When TiZrHfSe₆ in P3m1, No. 156 is calculated with rSCAN (remark: doubtful: the gap is so narrow that the bands may be crossed or inverted), the computed minimum direct energy gap is 0.359 eV.
When 24R-silicon carbide (+3% isotropic strain within the (0001) plane) is calculated with mBJ, the computed minimum direct energy gap is 3.747 eV. Measurements on unstrained SiC (cubic, F-43m) find a smallest direct gap of 6.0 eV (300 K).
When lutetium pyrosilicate (Lu₂Si₂O₇) in C2/m, No. 12 (+2% isotropic strain within the (010) plane) is calculated with PBE+D3(BJ), the computed minimum direct energy gap is 4.737 eV. Measurements on unstrained Lu2Si2O7 (C2/m) find an optical gap of 7.15 eV (10 K, exciton peak in synchrotron VUV luminescence excitation).
When Al₃ScO₆ in R3, No. 146 is calculated with PBE0, the computed minimum direct energy gap is 7.941 eV.
We ran B3LYP on Ti₂ScKO₆ in Fm3̄m, No. 225 and found that its computed minimum direct energy gap is 2.838 eV.
When NaLaZn2Cd2P4 in Pm is calculated with TASK, the computed minimum direct energy gap is 1.477 eV.
We ran GW (G0W0 from PBE) on CaSr₂O₃ in P3̄m1, No. 164 and found that its computed minimum direct energy gap is 5.447 eV.
We ran HSE06@PBE on Ga5P2As2Sb in Cm (-4.5% biaxial strain in the (001) plane, other dimensions held) and found that its computed minimum direct energy gap is 1.509 eV.
We ran PBEsol0 on B4AlNP4 in R3m and found that its computed minimum direct energy gap is 3.485 eV.
When GaIn₅Te₂Se₄ in P3m1, No. 156 is calculated with HSE06@PBE (remark: doubtful: the gap is so narrow that the bands may be crossed or inverted), the computed minimum direct energy gap is 0.140 eV.
When AuNaClI in Pmm2, No. 25 is calculated with HSE06@PBE, the computed minimum direct energy gap is 2.231 eV.
We ran HSE06@PBE on Zr3HfO8 in P-4m2 (+2% biaxial strain in the (001) plane, other dimensions held) and found that its computed minimum direct energy gap is 5.936 eV.